Simulation summary

Compound & Symmetry & System & experiment & Method & Remark & Result \\
\hline
rhombohedral Mg$_{2}$TiGeO$_{6}$ & R3 & biaxial ε$_{∥}$ = -2.4%, (10$\bar{1}$0) plane & - & AM05 & - & theoretical smallest direct gap 3.282 eV \\
orthorhombic Pb$_{2}$ZrTiO$_{6}$ & Amm2 & - & - & DFT-PBE & - & hole mass (harmonic mean over directions) 0.582 m_e \\
rocksalt YSb & Fm$\bar{3}$m & - & volume = 29.28 Å³/atom (diffraction) & DFT-r2SCAN & - & volume 30.0 Å³/atom \\
SnO$_{2}$ & - & sheet & - & DFT (LDA) & - & formation energy -1.59 eV/atom \\
monoclinic Al$_{4}$AsPSb$_{2}$ & Pm & - & - & DFT-PBE & - & density 3.666 g/cm³; mean distance to the nearest neighbour 2.490 Å; lattice constant a 5.890 Å; lattice constant b 4.187 Å; lattice constant c 8.401 Å; β of the conventional cell 90.02 ° \\
monoclinic SiGe$_{3}$O$_{8}$ & C2 & -2% strain applied along the [010] axis & - & DFT-PBE & - & electron effective mass 0.50 m_e \\
wurtzite GaSb & - & - & - & DFT-PBE & - & volume 30.0 Å³/atom \\
trigonal FeNi$_{2}$F$_{9}$ & P$\bar{3}$m1 & - & - & DFT-r2SCAN & - & magnetic moment 0.00 μB/atom \\
monoclinic CuCdZn$_{4}$O$_{6}$ & Cm & - & - & SevenNet-l3i5 (machine-learned potential) & without LO-TO splitting & highest zone-center phonon 513 cm-1 \\
orthorhombic HfCo$_{5}$NiGe$_{6}$ & Cmm2 & - & - & MACE-MPA-0 (machine-learned potential) & - & volume 13.4 Å³/atom \\
LiNiSn2 & P-3m1 & - & - & MACE-MPA-0 (machine-learned potential) & without LO-TO splitting & highest zone-center phonon 334 cm-1 \\
tetragonal ScBa$_{2}$TaO$_{6}$ & P4/mmm & P4/mmm configuration, 67% heteroatomic pairs & - & MACE-MPA-0 (machine-learned potential) & - & formation energy -3.30 eV/atom \\
orthorhombic Ti$_{2}$SiGe & Pmmm & biaxial ε$_{∥}$ = +3%, (001) plane & - & PBEsol+SOC & - & theoretical band gap 0.00 eV \\
cubic Na$_{2}$PtH$_{6}$ & Fm$\bar{3}$m & biaxial ε$_{∥}$ = +2%, (001) plane & - & LDA (VWN) & - & theoretical band gap 3.19 eV \\
cubic Sr$_{2}$HfPbO$_{6}$ & Fm$\bar{3}$m & at 3 GPa & - & DFT-r2SCAN & - & theoretical smallest direct gap 3.420 eV \\
orthorhombic TlCu$_{2}$Br$_{3}$ & Cmcm & - & - & MACE-MPA-0 (machine-learned potential) & - & lowest optical phonon at the zone centre (negative if imaginary) -42.96 cm⁻¹ \\
Li4Tl3GaSe8 & R3m & - & - & PET-OMAD-S (machine-learned potential) & - & volume 25.5 Å³/atom \\
HfTa2NbC4 & Cmmm & +1.5% uniaxial strain along [100] & - & PET-OMat-S (machine-learned potential) & - & energy relative to the unstrained cell 3.325 meV/atom; uniaxial stress, positive in tension 6.097 GPa \\
hexagonal Hf$_{2}$TaNbN$_{4}$ & P$\bar{6}$m2 & - & - & DFT-r2SCAN & - & density of states within about 0.2 eV of the Fermi level 0.338 states/eV per atom \\
orthorhombic ScVSi$_{2}$ & Pmma & at 2.5 GPa & - & DFT-PBE & - & density of states within about 0.2 eV of the Fermi level 0.879 states/eV per atom \\
ZrMoN2 & P-6m2 & - & - & PET-OMAD-S (machine-learned potential) & - & volume 10.7 Å³/atom \\
delafossite AgTaN$_{2}$ & R$\bar{3}$m & - & - & DFT-PBE & - & volume 13.7 Å³/atom \\
tetragonal TiO$_{2}$ & P4$_{2}$/nmc & - & TiO2 (P42/mnm): volume = 10.41 Å³/atom (diffraction) & SCAN & - & volume 9.8 Å³/atom \\
FeIr2Ni & P4/mmm & - & - & revPBE & not the ground state & theoretical band gap 0.00 eV \\